Simulation summary

* Ag2Ge2O3 in R-3m: PET-OMAD-S (machine-learned potential) average volume per atom 14.2 Å³ per atom
* cubic Ga3AlP4 in P-43m, +3% biaxial strain parallel to (001): PET-OMAD-S (machine-learned potential) average volume per atom 20.8 Å³ per atom
* magnesite (MgCO3) in R-3c, +2% biaxial strain parallel to (0001): PET-MAD-S 1.6 (machine-learned potential) average volume per atom 9.5 Å³ per atom; vs expt.: unstrained MgCO3 (R-3c): volume = 9.29 Å³/atom (diffraction)
* orthorhombic Pb2Cs2Cl3I3 in Pmm2, 0.5 GPa: PET-OMAD-S+D3(BJ) (machine-learned potential) average volume per atom 39.2 Å³ per atom
* tetragonal CaBaF4 in P4/mmm, +2% biaxial strain parallel to (001): DFT-PBE average volume per atom 17.6 Å³ per atom
* trigonal BiCuS2 in P3m1, 6 GPa: DFT-PBEsol average volume per atom 20.8 Å³ per atom; vs expt.: BiCuS2 (Pnma) at ambient pressure: volume = 21.81 Å³/atom (diffraction)
* BaPbHf2O6 in Pmm2: SevenNet-l3i5 (machine-learned potential) average volume per atom 14.7 Å³ per atom
* trigonal SnGe in P3m1, -1.2% biaxial strain parallel to (0001): PET-OMat-S (machine-learned potential) average volume per atom 29.6 Å³ per atom
* perovskite AlTi3C: rSCAN average volume per atom 14.4 Å³ per atom
* 2H-SiC in P6_3mc, input structure: wurtzite (B4): SevenNet-l3i5+D3(BJ) (machine-learned potential) average volume per atom 10.3 Å³ per atom; vs expt.: volume = 10.34 Å³/atom (diffraction)
* gamma-ZrH in P42/mmc: DFT-PBE average volume per atom 13.0 Å³ per atom; vs expt.: volume = 13.01 Å³/atom (diffraction)
* tetragonal Pb2KRbI6 in P4/mmm: DFT-PBEsol average volume per atom 48.8 Å³ per atom
* rhombohedral CuCdO2 in R3m, uniaxial [0001] strain of -0.5%: DFT-PBE average volume per atom 14.2 Å³ per atom
* rhombohedral ZnMgGe2O6 in R3, -2% biaxial strain parallel to (0001): MACE-MPA-0 (machine-learned potential) average volume per atom 9.9 Å³ per atom
* HfTiTaN3 in P-3m1: DFT (LDA) average volume per atom 10.2 Å³ per atom
* monoclinic SnSi4C2Ge3 in Cm: DFT-PBEsol average volume per atom 17.2 Å³ per atom